Te4Sb3AsCl4 [Cm, No. 8]
functional: rVV10
cell volume per atom: 31.5 Å3/atom

TaIr3Al2 [P4/mmm, No. 123]
functional: DFT (PBEsol)
calculated E_gap: 0.00 eV

Y2Zn2AsSbO2 [P4mm, No. 99]
functional: PET-MAD-S 1.6 (machine-learned potential)
bulk modulus B: 74 GPa

RbCsO [F-43m, No. 216]
functional: r2SCAN meta-GGA
formation enthalpy: -1.07 eV per atom

Ga2Al4PNAs4 [Cm, No. 8], +3% shear, axes [001] and [010]
functional: PET-MAD-S 1.6 (machine-learned potential)
lowest optical-branch frequency at the BZ center (negative for an imaginary mode): 82.71 cm⁻¹

Sr2RuGaO6 [Fm-3m]
functional: HSE06 hybrid DFT
remark: not the ground state
formation enthalpy: -2.09 eV per atom

L21 ScCo2Sn, (001) in-plane biaxial strain of +3%
functional: r²SCAN+rVV10
calculated E_gap: 0.00 eV

calcite-type magnesium carbonate, (0001) in-plane biaxial strain of +0.75%
functional: WC
calculated E_g (direct): 5.478 eV

Hf2In2N [R-3m, No. 166], at 8 GPa
functional: r2SCAN meta-GGA
lowest optical-branch frequency at the BZ center (negative for an imaginary mode): 58.72 cm⁻¹

Na2ZnSnSe2S2 [C2, No. 5]
functional: TASK
harmonic average of the effective mass of holes over crystal directions: 1.694 m_e

MnFe2Ga3 [Cmmm, No. 65]
functional: DFT-LDA
remark: doubtful: it includes the strain energy of another functional's geometry
formation enthalpy: -0.09 eV per atom

ordered Ga0.75Al0.25P0.25Sb0.75 [Cm, No. 8]
functional: HSE06 hybrid DFT
calculated E_gap: 0.71 eV

ScBi3As4O16 [P2, No. 3]
functional: DFT (PBEsol)
remark: doubtful: two programs disagree under PBEsol
average electron effective mass: 1.26 m_e

ordered Ta1.5Nb2.5Pt [Amm2, No. 38], +3.6% shear, axes [010] and [100]
functional: r2SCAN meta-GGA
remark: without LO-TO splitting
top zone-centre optical mode: 238 cm⁻¹

ScZn2SbSO5 [P1, No. 1]
functional: DFT-LDA
average electron effective mass: 0.29 m_e

Ga [Cmcm]
functional: DFT (PBEsol)
length of lattice vector a: 2.750 Å
lattice parameter c: 3.326 Å
crystallographic density D_x: 6.369 g/cm³
mean nearest-neighbour distance: 2.699 Å
minimum first-shell distance around Ga: 2.699 Å
distance from Ga to its farthest first-shell neighbor: 2.842 Å
experiment: a = 2.9, b = 8.13, c = 3.17 Å (257 K, diffraction, on the paper's own axes); Ga (Cmce): density = 5950 kg/m³ (293 K)

CsAgO2 [Pmmm]
functional: DFT (PBEsol)
bulk modulus B: 46 GPa

MgHg6Te7 [R3m, No. 160], -1.6% [0001] uniaxial strain
functional: r2SCAN meta-GGA
E_strained − E_unstrained: 1.458 meV/atom
uniaxial tensile stress (negative in compression): -0.810 GPa

Ti6FeRuRh4 [I4/mmm, No. 139]
functional: vdW-DF-C09
remark: doubtful: it includes the strain energy of another functional's geometry
enthalpy of mixing ΔH_mix from the P4/mmm end members Ti3FeRh2 and Ti3RuRh2: 5.668 meV/atom

SrCr2Sb2 [P-3m1, No. 164]
functional: DFT (PBEsol)
average DOS within approximately ±0.2 eV of the Fermi level: 0.385 states/eV per atom
spin polarization near the Fermi level: 60.01 %
G_Hill: 21.26 GPa
VRH Young's modulus: 55.85 GPa
elastic stiffness c11: 80.44 GPa
elastic stiffness c12: 39.44 GPa

Cs3K2AgSb2 [R-3m]
functional: DFT (PBEsol)
remark: without LO-TO splitting
top zone-centre optical mode: 183 cm⁻¹

L11 PtPd
functional: HSE03
average DOS within approximately ±0.2 eV of the Fermi level: 1.253 states/eV per atom
average v_F: 4.764 10⁵ m/s

ordered InP0.2As0.6Sb0.2 [R3m, No. 160]
functional: r2SCAN meta-GGA
remark: without LO-TO splitting
top zone-centre optical mode: 309 cm⁻¹

ordered CsNaMg0.5Zn0.5O2 [C2, No. 5]
functional: HSE06 hybrid DFT
calculated E_gap: 4.20 eV